Simulation summary

An atomically thin sheet of Sn$_3$MgO$_4$ was studied in PBEsol, where its computed E$_g$ equals 2.60 eV.
The (101) surface plane of theta-Al$_2$Cu (3.8 Å film) was studied in PBE+D4, where its computed E$_g$ equals 0.00 eV. As measured, bulk Al2Cu (Al2Cu type, I4/mcm) has a band gap of 0 eV (a metal, no gap).
Within HSEsol, a sheet of CrOBr is found to have a computed E$_g$ of 2.90 eV.
Within HSEsol, rosiaite-type strontium metaantimonate is found to have a computed E$_g$ of 4.65 eV. In the lab, SrSb2O6 (P-31m) shows a band gap of 5.0 eV (powder, optical).
Within HSE06@PBE, Na$_5$LiC$_6$ (Imm2, no. 44) is found to have a computed E$_g$ of 4.67 eV.
Bi$_2$As$_2$Se$_3$Te$_3$ (Cm, no. 8) was studied in HSE06+D3(BJ), where its computed E$_g$ equals 0.19 eV.
A (100) thin film of ordered Mg$_{0.8}$Zn$_{0.2}$O (about 9 Å thick ({211} on the underlying cubic axes), with Cd for the outermost Mg) was studied in PBEsol, where its computed E$_g$ equals 0.00 eV.
α-quartz GeO2 (P3221) was studied in PBE0@PBE, where its computed E$_g$ equals 6.09 eV. As measured, it has a band gap of 6.6 eV (hexagonal, quartz type).